Simulation summary

| crystal | symmetry | system | theory | remark | result | expt. |
|---|---|---|---|---|---|---|
| WAl4 | Cm, no. 8 | - | r2SCAN+D4 | - | formation energy -0.2 eV/atom | - |
| A15 Nb3Ge | Pm-3n | - | r2SCAN+D4 | - | formation energy -0.3 eV/atom | - |
| ferrous bromide | P-3m1, no. 164 | - | PBE+D3 | D3 may have made this false | atomic volume 24 Å^3/atom | volume = 25.63 Å³/atom (293 K, diffraction) |
| caesium carbonate | P21/c, no. 14 | - | MACE-MPA-0 (a learned potential that was trained on PBE), at its own relaxed structure and not DFT's | - | atomic volume 23 Å^3/atom | volume = 21.21 Å³/atom (diffraction) |
| IrSe2 | Pnma | on the r2SCAN structure | r2SCANh | - | theoretical E_g^dir 1.04 eV | - |
| CeCo3B2 | P6/mmm, no. 191 | - | revPBE | - | speed of sound for longitudinal waves 6.47 km s⁻¹; transverse sound velocity 3.64 km s⁻¹; T_Debye 537 K | Debye temperature = 505 K (calorimetric, T^3 term of low-temperature specific heat) |
| calcite-type VBO3 | R-3c | - | PBE0 | - | atomic volume 9 Å^3/atom | volume = 8.64 Å³/atom (diffraction) |
| rock-salt RbF | Fm-3m | on the r2SCAN structure | r2SCAN with independent particles and r2SCAN's gap, at 589 nm | - | refractive index 1.47; refractive index anisotropy (Δn) 0.000 | refractive index = 1.396 (cubic, at 589 nm) |
| cubic potassium cobalt trifluoride | - | - | r²SCAN | - | cohesion energy 4.25 eV/atom | - |
| cubic Laves phase ZrV2 | - | - | RPBE | - | spin moment at the V site 0.00 Bohr magnetons | - |
| K2CuGa3Se6 | C2/c, no. 15 | - | r2SCANh | - | theoretical energy gap 2.3 eV | - |
| PbVO3Cl | Pnma, no. 62 | - | r²SCAN | - | theoretical energy gap 2.4 eV | band gap = 2.25 eV (powder, diffuse reflectance) |